First-principles data

Crystal & Symmetry & System & observed & Functional & Remark & Result \\
\hline
SrNb4O6 & P4/mmm & - & - & r²SCAN & - & volume per atom 12.8 A^3/atom \\
orthorhombic Pt15HfSe16 & Fmm2, No. 42 & - & - & r²SCAN & - & volume per atom 21.9 A^3/atom \\
stannite Cu2HgSiTe4 & I-42m, No. 121 & - & - & a search for surface states (r2SCAN+rVV10) & may differ on a face or cut of like energy; a narrow gap among heavy atoms, without spin-orbit coupling & calculated in-gap extent of unoccupied surface states below the bulk CBM 0.00 eV; calculated extent of occupied surface states into the band gap 0.00 eV; calculated energy range of the band gap covered by surface states 0.00 eV \\
monoclinic NaGeSbO5 & C2/c, No. 15 & - & - & r2SCAN+rVV10 & - & bulk modulus B0 107 GPa \\
Hf3C2 & Fddd & - & - & r2SCAN+rVV10 & - & shear modulus μ 128 GPa; elastic modulus (E) 312 GPa \\
tetragonal Zr3Cd4 & I4/mmm, No. 139 & - & - & r2SCAN+rVV10 & - & bulk modulus B0 90 GPa \\
double perovskite Sr2YTaO6 & - & (11-1) slab & - & r²SCAN & - & adsorption energy of the undissociated H2 molecule with the r²SCAN meta-GGA -0.15 eV \\
Li2CaGeSe4 & I-42m & - & - & r²SCAN & - & shear modulus μ 18 GPa; elastic modulus (E) 47 GPa \\
Pd5Te7 & C2/m & - & - & r2SCAN+rVV10 & - & shear modulus μ 15 GPa; elastic modulus (E) 42 GPa \\
orthorhombic Ga4S3 & Pnnm, No. 58 & - & - & r2SCAN+rVV10 & - & bulk modulus B0 39 GPa \\
HfTa7Nb8C16 & P-1 & - & - & r²SCAN & - & magnetic moment per atom 0.00 μB/atom \\
tetragonal Cd5Al2Te8 & I-4m2, No. 119 & - & - & r2SCAN+rVV10 & - & shear modulus μ 15 GPa; elastic modulus (E) 40 GPa \\
TbTiO3 & Pnma & - & - & r²SCAN & - & volume per atom 11.6 A^3/atom \\
monoclinic Sc2GeTe4 & C2/m, No. 12 & Li replacing Ge (Li_Ge) & - & the study of a defect (r2SCAN+rVV10, against HSE06's band edges) & - & ΔHf of the defect at EF = E_VBM + Eg/2 in its most favorable growth limit -0.55 eV; ΔHf of the defect at EF = E_VBM + Eg/2 on its energetically preferred site, in its most favorable growth limit -0.55 eV \\
rhombohedral BaTiO3 & - & - & BaTiO3 (tetragonal perovskite, P4mm): electronic permittivity = 5.3 (single crystal, ellipsometry) & r²SCAN & - & ion-clamped dielectric constant (r²SCAN) 5.40 \\
Zn3N2 & Ia-3 & - & density = 6.22 g/cm³ (cubic, 298 K); Zn3N2 (Ia-3): optical gap = 1.52 eV (film, direct transition assumed, optical absorption) & HSE & - & calculated direct band gap 0.88 eV; ρ_calc 6.44 g/cm3; energy relative to competing phases 67 meV per atom \\